Calculations on a (001) slab of tetragonal WSi₂ (I4/mmm) (film 15.6 angstroms in thickness) with AM05 yield a work function φ of 4.47 eV. As measured, WSi2 (I4/mmm) has a work function of 4.7 eV (approximate mid-value of reported values).

Calculations on a freestanding sheet of ordered Mg₀.₅Hg₀.₅I₂ (P2₁/m) (2 monolayers) with MS2 yield an ionization potential of 6.38 eV.

Calculations on ordered In₀.₅Al₀.₅P (P4̄m2) with LDA yield a calculated lowest direct bandgap of 1.282 eV. Experiment gives In0.5Al0.5P (zincblende random alloy, F-43m) a smallest direct gap of 2.6 eV (film, low-temperature optical absorption).

Calculations on a neutral S vacancy (site 1 of 2) in KS (P-62m) (36-atom cell) with PBE yield a calculated width of the largest electronic gap close to EF of 1.538 eV and a calculated HOMO-LUMO energy gap ΔEHL of 1.538 eV.